Compound	Symmetry	System	observed	Functional	Remark	Volume [Å³/atom]
Mg2ZnO3	Immm	-0.8% uniaxial deformation along [001]	-	PBEsol	-	9.4
LaNiO4	P-1	-1% uniaxial deformation along [001]	-	PBEsol	-	12.7
BiScS3	P21/m	-	-	PBEsol	doubtful: two programs disagree under PBEsol	24.7
TaMo3Se7Te	P3m1	at 1.5 GPa	-	r2SCAN+D3(BJ)	-	20.7
MgYIr4	F-43m	-	-	PBEsol	-	16.9
WNbSiN	Pmm2	-	-	PET-MAD-S 1.6 (machine-learned potential)	-	13.3
ilmenite-type ZnGeO3	-	-	-	PBEsol	-	9.9
ZrIr2Ga	P4/mmm	-	-	vdW-DF2	-	17.4
Al7N3Sb4	R3	-	-	PET-OMat-S (machine-learned potential)	-	19.0
W2Mo2Si7Ge	I4mm	4.5 GPa	-	HISS+SOC	-	13.1
Hf2InC	R3m	-	-	TM	-	17.3
Sr4GeTeI2	P2/m	-	-	HSE06	-	39.1
IrNiGe	P4/nmm	-	-	AM05	-	13.0
YPd2Cd	P6_3/mmc	9 GPa	-	PBEsol	-	18.2
anti-ReO3 Cu3N	-	(110) plane strained biaxially by +0.8%	unstrained Cu3N (Pm-3m): volume 13.87 Å³/atom (diffraction)	PBEsol	-	13.5
Au2AgIn	P4/mmm	-	-	LDA	-	17.4